Simulation summary

1. SnPt3S4Se4 [P3m1, #156]: DFT-LDA (remark: doubtful: it includes the strain energy of another functional's geometry) formation energy -0.45 eV atom⁻¹
2. MnPd2Al4 [R-3m, #166], FM: DFT (PBEsol) formation energy -0.60 eV atom⁻¹
3. K2Au2TiTe4 [C222, #21]: WC (remark: doubtful: it includes the strain energy of another functional's geometry) formation energy -0.54 eV atom⁻¹
4. Ti3Co2NiSi3 [Cm, #8]: DFT (r2SCAN) formation energy -0.35 eV atom⁻¹
5. ordered LuSe0.8S0.2 [I4/mmm, #139]: r²SCAN+D4+SOC (remark: doubtful: it includes the strain energy of another functional's geometry) formation energy -1.87 eV atom⁻¹
6. SrPdPb3 [I4mm, #107]: AM05 formation energy -0.37 eV atom⁻¹
7. Y4AlSiNO8 [P21/c]: hybrid DFT (HSE06) formation energy -3.32 eV atom⁻¹
8. PbMn2F6 [P-31m]: hybrid DFT (HSE06) formation energy -2.75 eV atom⁻¹
9. ordered SnPbSe0.25S0.25Te1.5 [P-1, #2]: WC (remark: doubtful: it includes the strain energy of another functional's geometry) formation energy -0.41 eV atom⁻¹
10. CoNi7 [Fm-3m]: hybrid DFT (HSE06) (remark: doubtful: it includes the strain energy of another functional's geometry) formation energy -0.08 eV atom⁻¹
11. Tl2AgSb [Amm2, #38]: RPA@r²SCAN (remark: doubtful: it includes the strain energy of another functional's geometry) formation energy 0.12 eV atom⁻¹
12. Co2CuAl4 [R-3m, #166]: DFT (r2SCAN) formation energy -0.36 eV atom⁻¹
13. Ca2CrO3Br [P4/nmm, #129]: r²SCAN+D3(BJ) (remark: not the ground state) formation energy -2.82 eV atom⁻¹
14. C26H26Cl2N2S3 [P-1, #2]: PET-MAD-S 1.6+D3(BJ) (machine-learned potential) formation energy -0.05 eV atom⁻¹
15. PbCd2STe2 [Imm2]: PET-OMat-S (machine-learned potential) formation energy -0.41 eV atom⁻¹
16. MgAt2 [I-42d]: DFT (r2SCAN) formation energy -1.22 eV atom⁻¹
17. ordered In0.875Ga0.125Sb [P-4m2, #115]: DFT-LDA (remark: doubtful: it includes the strain energy of another functional's geometry) formation energy -0.08 eV atom⁻¹
18. Pt2NiPdS8 [P-1, #2]: rVV10 formation energy -0.40 eV atom⁻¹
19. SnGeBi4Se8 [R3m]: DFT (PBEsol) formation energy -0.26 eV atom⁻¹
20. ZrPt5Ag2 [I4/mmm, #139]: WC (remark: doubtful: it includes the strain energy of another functional's geometry) formation energy -0.51 eV atom⁻¹
21. LaRuPb [P4/nmm]: MS0 (remark: doubtful: it includes the strain energy of another functional's geometry) formation energy -0.38 eV atom⁻¹
22. C7H3F2P [P2_1/m, #11]: SevenNet-l3i5+D3(BJ) (machine-learned potential) (remark: doubtful: it relaxed to a cell whose proportions differ from the given one's by over 8%) formation energy -0.11 eV atom⁻¹
23. Hf3TiP4 [P3m1]: DFT-LDA (remark: doubtful: it includes the strain energy of another functional's geometry) formation energy -1.36 eV atom⁻¹
24. ordered GaTe0.5S0.5 [P-3m1, #164]: DFT-LDA (remark: doubtful: it includes the strain energy of another functional's geometry) formation energy -0.48 eV atom⁻¹
25. Ba2Zn2As2O [I4/mmm, #139]: MACE-MPA-0 (machine-learned potential) formation energy -0.96 eV atom⁻¹
26. CrV3P4 [Pm, #6]: hybrid DFT (HSE06) formation energy -0.72 eV atom⁻¹
27. Ga2NP [Pmma, #51]: rev-vdW-DF2 formation energy -0.04 eV atom⁻¹
28. Ni4Pd3 [I4/mmm, #139]: hybrid DFT (HSE06) (remark: doubtful: it includes the strain energy of another functional's geometry) formation energy -0.10 eV atom⁻¹
29. InCo4NiSe8 [F-43m, #216]: PET-OMat-S (machine-learned potential) formation energy -0.30 eV atom⁻¹
30. Ca5MgTe5S [Cm, #8]: DFT (r2SCAN) formation energy -1.81 eV atom⁻¹
31. TiS2 [Pa-3]: HSE06+D3(BJ) (remark: doubtful: it includes the strain energy of another functional's geometry) formation energy -1.22 eV atom⁻¹; vs experimental value: TiS2 (P-3m1): formation enthalpy -407 kJ/mol (powder, thermochemical tables of Kubaschewski et al.)
32. YPd2Al3 [P6/mmm, #191]: PBEsol+D3(BJ)-ATM formation energy -0.87 eV atom⁻¹